Computed values

Compound	Symmetry	Case	Theory	Calculated band gap [eV]	measured
Ga2AlAs3	I-4m2	(100) surface, 8.1 Å film	LAK	1.6	-
half-Heusler LuNiSb	F-43m	-	hybrid DFT (HSE06)	0.4	-
t-hafnium(IV) oxide	-	-	DFT (r2SCAN)	5.3	HfO2 (monoclinic, P21/c): band gap = 5.8 eV
lutetium(III) fluoride (LuF3)	P-3m1	-	HSE06@PBE	10.0	-
GaAl2Sb3	Imm2	-	DFT (r2SCAN)	1.1	-
Mg2BiSb3O12	Cmm2	-	HSE03	1.9	-
GaAl2P3	P3m1	(11-20) surface, 3.8 Å film	DFT-PBEsol	2.1	-
quartz (silicon(IV) oxide)	P3121	(0001)-oriented surface, 7.4 Å thick	HSE06@PBE	5.4	bulk SiO2 (hexagonal, P3121): band gap = 8.9 eV (direct)
KIn2Ga2	I4/mmm	(100)-oriented surface, 11.5 Å thick	DFT (r2SCAN)	0.0	-
In3Al2As2Sb3	R3m	-	DFT-PBE	0.0	-
ZrOSe	P213	-	HSE03	2.7	-
marcasite-type osmium diantimonide	-	-	hybrid DFT (HSE06)	0.8	band gap = 0.2 eV
lithium aluminium oxide (LiAlO2)	P41212	(001)-oriented surface, 7.8 Å thick	DFT-PBEsol	3.8	-
V2RhCoGe2	Pmn21	(100)-oriented surface, 3.7 Å thick	DFT-PBEsol	0.0	-
Mg3Se2S	Cmc21	(010) surface, 10.8 Å film	DFT (r2SCAN)	3.4	-
Ga3AlAs2N2	Pm	-	DFT-PBEsol	0.0	-
Zr2SnPtS8	C2/m	sheet, 1 layer	GLLB-SC	1.7	-
Al5InN3P3	P31m	-	DFT-PBE	0.0	-
Co6Pd	C2/m	(100)-oriented surface, 12.6 Å thick	DFT-PBE	0.0	-
3C-SiC	F-43m	-	hybrid DFT (HSE06)	2.3	band gap = 2.2 eV (β (cubic, diamond-type))
MgZnSi2O6	C2/c	-	DFT-PBE	4.2	-
NbWS4	-	sheet	DFT (r2SCAN)	0.0	-
Sr4Al2TaNbO12	I4/mmm	-	r²SCAN+rVV10	1.0	-
Ir2PdNiGe4	Pm	-	DFT (LDA)	0.0	-
HfGeSi4N8	Pm	-	DFT-PBE	2.8	-
Sc2Se2Te	R-3m	two-dimensional (2D) nanosheet, 3 ML	hybrid DFT (HSE06)	1.8	-
spinel copper thiochromite	-	-	DFT (LDA)	0.0	band gap = 0 eV (spinel, metallic, no gap)
CuAu-ordered GaAlN2	P-4m2	-	DFT-PBE	2.7	-
KNaZn2F6	Fm-3m	-	PBE0@PBE	6.7	-
LiSbO3	R-3	-	mBJ	4.9	-
lead monoselenide (PbSe)	-	(110) thin film, thickness ≈ 15 Å, Sn substituted for the outermost Pb	LAK	0.5	-
niobium iron antimonide half-Heusler	-	-	DFT (r2SCAN)	0.8	band gap = 0.41 eV (room-temperature FTIR reflectance)